Calculated properties

CsBa2Ni2H11 in I4/mmm
functional: DFT (r2SCAN)
band gap Eg neglecting spin-orbit coupling (r2SCAN): 0.49 eV

antiperovskite Ca3BiN in Pm-3m, #221
functional: DFT (r2SCAN)
band gap Eg neglecting spin-orbit coupling (r2SCAN): 0.73 eV

γ-CaCl2·4H2O
functional: DFT (r2SCAN)
band gap Eg neglecting spin-orbit coupling (r2SCAN): 5.99 eV

MgTa2O6 in P321, #150
functional: DFT (r2SCAN)
band gap Eg neglecting spin-orbit coupling (r2SCAN): 4.05 eV
measured: MgTa2O6 (P42/mnm): optical gap 4.28 eV (at an unstated temperature, from the absorption edge in transmission, on a single crystal)

BaAg2Te2 in I4/mmm
functional: DFT (r2SCAN)
band gap Eg neglecting spin-orbit coupling (r2SCAN): 1.17 eV

RbKTi4(PO4)6 in R-3
functional: DFT (r2SCAN)
band gap Eg neglecting spin-orbit coupling (r2SCAN): 3.20 eV

C13H14Cl2SiZr in P-1, #2
functional: DFT (r2SCAN)
band gap Eg neglecting spin-orbit coupling (r2SCAN): 2.95 eV

Ca4MgSe5 in R-3m, #166
functional: DFT (r2SCAN)
band gap Eg neglecting spin-orbit coupling (r2SCAN): 2.52 eV

CsPbBiI6 in P312, #149
functional: DFT (r2SCAN)
band gap Eg neglecting spin-orbit coupling (r2SCAN): 2.86 eV

C4H6N4O8 in P-1
functional: DFT (r2SCAN)
band gap Eg neglecting spin-orbit coupling (r2SCAN): 3.73 eV

Al7BN8 in Cm
functional: DFT (r2SCAN)
band gap Eg neglecting spin-orbit coupling (r2SCAN): 4.34 eV

HfGe2F8 in C2/m, #12
functional: DFT (r2SCAN)
band gap Eg neglecting spin-orbit coupling (r2SCAN): 5.23 eV

Rb3At2Br in Immm
functional: DFT (r2SCAN)
band gap Eg neglecting spin-orbit coupling (r2SCAN): 3.72 eV

LiSiH6I in P1, #1
functional: DFT (r2SCAN)
band gap Eg neglecting spin-orbit coupling (r2SCAN): 5.27 eV

Rb3La2InS6 in C2/m, #12
functional: DFT (r2SCAN)
band gap Eg neglecting spin-orbit coupling (r2SCAN): 2.43 eV

LiLa3SiS7 in P63, #173
functional: DFT (r2SCAN)
band gap Eg neglecting spin-orbit coupling (r2SCAN): 2.29 eV

Na2SrZnAs2 in Pmc21
functional: DFT (r2SCAN)
band gap Eg neglecting spin-orbit coupling (r2SCAN): 0.43 eV

K3(CO3)F in R-3c
functional: DFT (r2SCAN)
band gap Eg neglecting spin-orbit coupling (r2SCAN): 4.68 eV

Zn4SeS3 in R3m, #160
functional: DFT (r2SCAN)
band gap Eg neglecting spin-orbit coupling (r2SCAN): 2.14 eV

MgIn2Te4 in I-42m, #121
functional: DFT (r2SCAN)
band gap Eg neglecting spin-orbit coupling (r2SCAN): 1.19 eV

CsPtIO6 in P312, #149
functional: DFT (r2SCAN)
band gap Eg neglecting spin-orbit coupling (r2SCAN): 2.52 eV

Li4SeO5 in C2/c, #15
functional: DFT (r2SCAN)
band gap Eg neglecting spin-orbit coupling (r2SCAN): 3.47 eV

Zr(HPO3)2 in P-3
functional: DFT (r2SCAN)
band gap Eg neglecting spin-orbit coupling (r2SCAN): 5.03 eV

C5H6OS in P21/c
functional: DFT (r2SCAN)
band gap Eg neglecting spin-orbit coupling (r2SCAN): 3.75 eV